At the HSE level, the (100) surface of NbPtPd4 (Cmmm) (3.9 Å film) shows a calculated band gap of 0.0 eV. At the GGA-PBEsol level, rhombohedral In3SSe3 (R-3m) shows a longitudinal wave velocity of the polycrystalline aggregate of 3.473 km/s, a S-wave velocity of the polycrystalline material of 1.317 km/s and a Debye temperature from elastic constants of 149.6 K. At the GGA-PBEsol level, an Ag dopant on a vanadium site in D022 Al3V (sublattice concentration 1/9) shows an electronic DOS in a window of about ±0.4 eV centered on the Fermi energy of 0.365 states/eV per atom. According to r²SCAN, a Ni dopant on a vanadium site in palmierite-type O8Sr3V2 (sublattice concentration 1/4) has an a-axis length of 5.601 Å, a unit cell dimension c of 20.18 Å and a change in average atomic volume of 0.005 %. At the PET-OMat-S (machine-learned potential) level, an Al dopant on a Ga site (site 1 of 3) in orthorhombic Cu3Ga4InY2 (C222) (sublattice concentration 1/12) shows a substitution energy of -0.1 eV. According to mBEEF, the (100) surface of SrMgPd2Ga (I-4m2) (4.2 Å film) (remark: doubtful) has an electronic DOS in a window of about ±0.2 eV centered on the Fermi energy of 0.448 states/eV per atom. According to HSE, an In dopant on an Al site in 2H-AlCuO2 (P6_3/mmc) (sublattice concentration 1/18) has a calculated largest gap near E_F of 3.365 eV and a calculated E_LUMO − E_HOMO of 3.365 eV. According to r²SCAN, a thin (110)-oriented layer of Co2Ni2Pt (~7 Å thick, indexed on the ordered crystal's axes, outermost Pt replaced by Al) has a magnetic moment per atom of 1.0 μB per atom. At the r²SCAN level, In5Ga3As8 (P3m1) shows an a-axis length of 8.386 Å and a unit cell dimension c of 6.906 Å. At the LDA level, a Te dopant on a Sb site (site 2 of 8) in monoclinic ordered Ga0.625Al0.375Sb (Cm) (sublattice concentration 1/24) shows a calculated E_LUMO − E_HOMO of 0.000 eV. In the lab, bulk C2FKO6Pb2 (P63/mmc) shows a band gap of 3.9 eV (UV-vis absorption edge). According to TASK, a two-dimensional (2D) nanosheet of hexagonal C2FKO6Pb2 (P6_3/mmc) (layer number N = 1) has a calculated band gap of 4.6 eV. According to SCAN+rVV10, Sn3PbSe2Te2 (Fmm2) has a calculated band gap of 0.0 eV. At the GGA-PBEsol level, a neutral O vacancy (site 4 of 4) in monoclinic ordered Hf0.5Ti0.5O2 (P2_1) (pure-element reservoirs, 24-atom supercell) shows an E_form of 5.3 eV. At the HSE06+D3 level, orthorhombic SSeZr (Pmn2_1) shows an average volume per atom of 25 A^3/atom. At the GGA-PBEsol level, Sc3RuAl3Sn2 (P-62m) shows an elastic constant C33 of 162.4 GPa, an elastic constant C44 of 77.05 GPa, a ν_VRH of 0.244, a longitudinal wave velocity of the polycrystalline aggregate of 5.639 km/s, a S-wave velocity of the polycrystalline material of 3.280 km/s and a Debye temperature from elastic constants of 405.0 K. At the HSE level, monoclinic HfMnO4 (010) (P2/c) (10.3 Å thick film) (remark: not the ground state) shows a γ_surf of 1.0 J/m². In the lab, VO2 (P42/mnm) shows a formation enthalpy of -713 kJ/mol (tetragonal). According to r²SCAN, rutile VO2 (P42/mnm) has a formation energy of -2.6 eV atom⁻¹. At the r²SCAN level, cubic LiRuSiTa (F-43m) shows a formation energy of -0.5 eV atom⁻¹. At the HSE level, hexagonal Co2NiRu (11-20) (P-6m2) (7.7 Å thick film) (remark: doubtful: the run may have ended in a false, metastable or unconverged electronic or spin state) shows a magnetic moment per atom of 1.6 μB per atom. At the HSE level, tetragonal Al3As2P (100) (I-4m2) (6.0 Å thick film) shows a conduction band minimum below the vacuum level of 5.0 eV. At the r2SCAN+SOC level, monoclinic Sb5SeY6 (010) (C2/m) (19.2 Å thick film) shows an electronic DOS in a window of about ±0.2 eV centered on the Fermi energy of 0.277 states/eV per atom. At the PET-OMat-S (machine-learned potential) level, rhombohedral C3Si4Sn (11-20) (R3m) (8.3 Å thick film) shows a γ_surf of 1.2 J/m². According to HSE, monoclinic Pd8SbSe2 (100) (C2/m) (7.0 Å thick film) (remark: doubtful: it includes the strain energy of another functional's geometry) has a γ_surf of 0.5 J/m². According to r2SCAN+rVV10, As substituting for O (site 1 of 2) in 6H-BaRuO3 (P63/mmc) (1 in 18) has an electronic DOS in a window of about ±0.4 eV centered on the Fermi energy of 0.631 states/eV per atom.